MACE-MPA-0 (machine-learned potential) predicts that rhombohedral TiSiC2 in R3m has an elastic constant C44 of 57.38 GPa, a Poisson's ratio (Voigt–Reuss–Hill average) of 0.333, a speed of sound (longitudinal, polycrystalline) of 8.214 km s⁻¹, an aggregate shear-wave velocity VS of 4.107 km s⁻¹ and a Debye temperature derived from elastic moduli of 602.7 K.

DFT-PBEsol gives HfWTi2O8 in C222 a V/N of 12.4 Å³ per atom.

PBE0 predicts that tetragonal palladous chloride in P42/mnm has a theoretical Eg of 0.00 eV.

PET-OMat-S (machine-learned potential) gives h-TiAl2 (remark: without LO-TO splitting) a highest optical phonon frequency at Γ of 346 cm^-1.

PBEsol+D3(BJ) predicts that beta-antimony dioxide in C2/c (under uniaxial strain of +1.6% in the [001] direction, other dimensions fixed) has an average electron effective mass of 0.77 m0.

DFT-PBE predicts that an isolated sheet of zinc aluminum selenide has a theoretical Eg of 1.24 eV.

PET-OMAD-S+D3(BJ) (machine-learned potential) gives trigonal HfAsI in P3m1 (+1% biaxial strain parallel to (0001)) a V/N of 25.9 Å³ per atom.

DFT-r2SCAN predicts that tetragonal zirconium(IV) oxide in P42/nmc ([110] axis strained uniaxially by +2.4%) (remark: doubtful) has a directionally averaged hole effective mass (harmonic mean) of 1.401 m0.

DFT-PBEsol gives trigonal Hf2MoCN2 in P3m1 an electronic density of states near the Fermi level (within about 0.2 eV) of 0.371 states/eV per atom.

DFT-PBEsol predicts that rock-salt hafnium(III) nitride in Fm-3m (remark: without LO-TO splitting) has a highest optical phonon frequency at Γ of 511 cm^-1.

Measurements on TaTe4 (P4cc) find a volume of 28.89 Å³/atom (diffraction). DFT-PBEsol predicts that tetragonal tantalum tetratelluride in P4/mcc has a V/N of 29.4 Å³ per atom.

PET-OMat-S (machine-learned potential) gives RhCo11 in Pmm2 (at 15 GPa) a V/N of 10.0 Å³ per atom.